r2SCAN meta-GGA predicts that cubic LiCd₃ (Fm3̄m, no. 225) (at 3 GPa) has a density of electronic states g(E) within roughly 0.2 eV on either side of the Fermi level of 0.229 states/eV per atom and a mean Fermi speed of 13.95 10⁵ m/s.

PET-OMat-S+D3(BJ) (machine-learned potential) gives rhombohedral HgZnTe₂ (R3m, no. 160) (-1% biaxial strain in the (11-20) plane) a strain energy of 1.451 meV per atom and a mean in-plane stress σ_∥ (positive = tensile) of -0.741 GPa.

r2SCAN meta-GGA gives CuAl2-type Zr₂Ni (-1.5% biaxial strain in the (100) plane) a lattice constant c of 5.166 Å, a crystal density of 7.370 g/cc, an average distance from each atom to its closest neighbor of 2.675 Å, a minimum distance from Ni to its nearest neighbors of 2.583 Å, a distance from Ni to its farthest first-shell neighbor of 2.778 Å and a relative change in the (100) interplanar spacing of 2.060 %. Experiment gives unstrained Zr2Ni (I4/mcm) a density of 7.234 g/cm³ (single crystal, 293 K). Experiment gives unstrained Zr2Ni (I4/mcm) a = 6.477, c = 5.241 Å.

CHGNet 0.3.0 (machine-learned potential) predicts that rhombohedral In₂GaAl₂As₅ (R3m, no. 160) (-2% biaxial strain in the (11-20) plane) has a strain energy of 2.743 meV per atom and a mean in-plane stress σ_∥ (positive = tensile) of -0.890 GPa.

DFT (PBEsol) gives tetragonal PZT 50/50 (I4/m, no. 87) (+0.8% biaxial strain in the (001) plane) a volume of 13.1 A^3/atom.

SevenNet-0 (machine-learned potential) gives tetragonal NbCo₂Ru (P4/mmm, no. 123) a Hill-averaged shear modulus G_H of 56.10 GPa, a modulus of elasticity (Hill average) of 155.3 GPa, an elastic stiffness coefficient c11 of 297.8 GPa, an elastic stiffness coefficient c12 of 204.6 GPa, an elastic stiffness coefficient c13 of 194.1 GPa and an elastic stiffness coefficient c33 of 250.3 GPa.

DFT (PBEsol) predicts that rhombohedral Lu₂InGaO₆ (R3, no. 146) has a static dielectric constant κ of 15.6.

r2SCAN meta-GGA gives W6Mo (R-3) (+1.5% biaxial strain in the (0001) plane) a relative change in the (0001) interplanar spacing of -1.107 %.

r2SCAN meta-GGA gives Fe5Co2PtNi2 (P4/mmm) (at 6 GPa) a density of electronic states g(E) within roughly 0.2 eV on either side of the Fermi level of 0.939 states/eV per atom, a spin polarization near E_F of -71.14 % and a maximum local spin moment of 3.137 Bohr magnetons.

r2SCAN meta-GGA gives rock-salt magnesium selenide a ν_VRH of 0.216, a polycrystalline P-wave velocity of 5.553 km s⁻¹, a polycrystalline transverse sound velocity of 3.341 km s⁻¹ and a Debye temperature (elastic) of 402.6 K.

HSE06@PBE predicts that trigonal In₄Se₃S (P3m1, no. 156) (+1.5% biaxial strain in the (0001) plane, other dimensions held) has a theoretical band-gap energy of 0.86 eV.

r2SCAN meta-GGA predicts that rhombohedral Na₂BiSbO₆ (R3, no. 146) (+1% biaxial strain in the (0001) plane) has a volume of 13.8 A^3/atom.

RPBE gives trigonal Ge₂SbGaTe₅ (P3m1, no. 156) (+1.2% biaxial strain in the (0001) plane) (remark: doubtful) a density of electronic states g(E) within roughly 0.2 eV on either side of the Fermi level of 0.220 states/eV per atom.

SCAN predicts that orthorhombic AlBAs₂ (Pmma, no. 51) (remark: doubtful: it includes the strain energy of another functional's geometry) has a ΔH_f of 0.31 eV per atom.

DFT (PBEsol) predicts that Al3Sb2As (P3m1) has a volume of 27.1 A^3/atom.

DFT (PBEsol) predicts that monoclinic CoIr₂RuSi₄ (Pm, no. 6) (at 6 GPa) has a volume of 12.8 A^3/atom.

DFT (PBE) predicts that tetragonal niobium dioxide (I4₁/amd, no. 141) has a density of electronic states g(E) within roughly 0.2 eV on either side of the Fermi level of 0.261 states/eV per atom.

r2SCAN meta-GGA gives rhombohedral Al₅PAs₄ (R3m, no. 160) (on the lattice of Ga5PAs4) a theoretical band-gap energy of 1.73 eV.

DFT (PBEsol) predicts that Eu2SeTe (P4/mmm) has a ΔH_f of -1.85 eV per atom.

PBE+U gives orthorhombic EuY₃Pd₄Ge₄ (Pmmn, no. 59) a ΔH_f of -0.92 eV per atom.

WC predicts that cubic perovskite cesium tin fluoride has a volume of 20.7 A^3/atom. In the lab, CsSnF3 (P21/c) shows a volume of 22.72 Å³/atom (296 K, diffraction).

DFT (PBEsol) gives tetragonal cuprous aluminate (P4mm, no. 99) a density of electronic states g(E) within roughly 0.2 eV on either side of the Fermi level of 0.289 states/eV per atom and a mean Fermi speed of 1.751 10⁵ m/s.

DFT (PBE) gives trigonal IrAl (P3m1, no. 156) (-3% biaxial strain in the (0001) plane) a relative change in the (0001) interplanar spacing of 1.876 %.

DFT (PBEsol) gives tetragonal SrCo₂P₂ (I4/mmm, no. 139) (-0.8% uniaxial strain along [001]) a volume of 15.8 A^3/atom. In the lab, unstrained SrCo2P2 (I4/mmm) shows a volume of 16.71 Å³/atom (diffraction).

revTPSS gives rhombohedral antimony sulfide (R3̄m, no. 166) a theoretical E_g^dir of 0.183 eV. Experiment gives Sb2S3 (Pnma) a smallest direct gap of 1.72 eV (single crystal, direct, optical absorption).

TPSS predicts that GeSSe (Pc) (remark: doubtful: it includes the strain energy of another functional's geometry) has a relative energy vs. I212121 ordering of 0.025 meV per atom.

DFT (PBEsol) predicts that InGa5N6 (Cm) (+3% uniaxial strain along [100]) has a distance from Ga to its farthest first-shell neighbor of 2.009 Å and an average strain perpendicular to the loading direction of -0.790 %.

WC predicts that wurtzite BP (P63mc) has a volume of 11.6 A^3/atom. Experimentally, BP (F-43m) has a volume of 11.68 Å³/atom (diffraction).

PBE+D3(BJ) gives trigonal SnSTe (P3m1, no. 156) (at 4 GPa) a lattice parameter a of 3.821 Å, a lattice constant c of 22.80 Å, a crystal density of 6.416 g/cc, an average distance from each atom to its closest neighbor of 2.742 Å, a minimum distance from Te to its nearest neighbors of 2.887 Å and a distance from Te to its farthest first-shell neighbor of 2.929 Å.

HSE06@PBE gives trigonal Zn₂SeS (P3m1, no. 156) (P3m1 order with 12% unlike pairs) a theoretical band-gap energy of 2.47 eV.

r2SCAN meta-GGA gives PdCo3GeSi3 (R3) (remark: doubtful: it includes the strain energy of another functional's geometry) a ΔH_f of -0.27 eV per atom.

HSE06 hybrid DFT predicts that scheelite lutetium orthovanadate has a theoretical band-gap energy of 4.13 eV. Measurements on LuVO4 (I41/amd) find a band gap of 3.76 eV (optical absorption).